- gallium sulfide GaS, two-dimensional crystal: DFT-PBE VBM depth below vacuum 6.27 eV
- indium phosphide InP, (110) surface, 4.2 Å film: HSE06@PBE VBM depth below vacuum 5.78 eV; vs expt.: ionisation energy 5.69 eV (zincblende, (110) face, 300 K, photoemission)
- LaSiGeTaO₈(100) surface (space group I-4m2), 10.4 Å film: HSE06@PBE VBM depth below vacuum 8.03 eV
- GaAlPSb (space group R3m), (11-20) surface, 6.2 Å film: DFT-PBE VBM depth below vacuum 4.86 eV
- MgZnTe2 (space group P3m1), (11-20) surface, 13.4 Å film: DFT-PBEsol VBM depth below vacuum 5.56 eV
- potassium sulfide K₂S₃ (space group Cmc2₁), (100) surface, 14.7 Å film: PBE0@PBE VBM depth below vacuum 5.76 eV
- AlGa₂PAs₂(100) surface (space group I-4m2), 7.9 Å film: DFT (r2SCAN) VBM depth below vacuum 5.48 eV
- SnGe₂Te₃(010) surface (space group Cm), 8.6 Å film: hybrid DFT (HSE06) VBM depth below vacuum 5.04 eV
- AlGa₂P₂Sb(100) surface (space group I-4m2), 4.1 Å film: DFT-PBEsol VBM depth below vacuum 4.78 eV
- zinc-blende GaP (space group F-43m), (110) surface, 21.1 Å film: PBE+D3 VBM depth below vacuum 5.28 eV; vs expt.: ionisation energy 6.01 eV ((110) face)
- cubic SrF2 (space group Fm-3m), (111) surface, 6.6 Å film: HSE06@PBE VBM depth below vacuum 9.50 eV; vs expt.: SrF2 (Fm-3m): ionisation energy 10.96 eV (printed as work function, Fermi energy plus half the gap)
- BiSbTe₃ (space group R3m), two-dimensional crystal, 1 layer: PBE+D3(BJ) (remark: doubtful) VBM depth below vacuum 5.11 eV
- MoW₂S₃Se₃, two-dimensional crystal: DFT-PBEsol (remark: doubtful) VBM depth below vacuum 5.34 eV
- magnesium zinc selenide MgZnSe₂, (11-20) surface slab, about 8 Å thick, with Te for the outermost Se: HSE06@PBE VBM depth below vacuum 6.55 eV
- zinc tungsten oxide ZnWO₄ (space group P2/c), (001) surface, 9.8 Å film: DFT-PBE VBM depth below vacuum 7.79 eV
- SnS2 (space group Fd-3m), (001) surface, 10.3 Å film: DFT-PBE VBM depth below vacuum 5.96 eV; vs expt.: SnS2 (2H polytype, hexagonal layered, P-3m1): ionisation energy 6.44 eV (single crystal, (001) face, 300 K, XPS valence band and secondary electron cut-off)